Calculated properties

1. cubic perovskite AlO3Y: r²SCAN mean atomic volume 10.0 Å^3/atom [observed: AlO3Y (P63/mmc): volume = 12.34 Å³/atom (diffraction)]
2. C4CrHfSi2 (space group P3m1): vdW-DF-cx mean atomic volume 11.8 Å^3/atom
3. CuHfSn (space group P-6m2): r2SCAN-L mean atomic volume 18.5 Å^3/atom
4. AsCl4FFr2O (space group I4mm), -2.4% uniaxial strain along [001]: r2SCAN+SOC mean atomic volume 29.5 Å^3/atom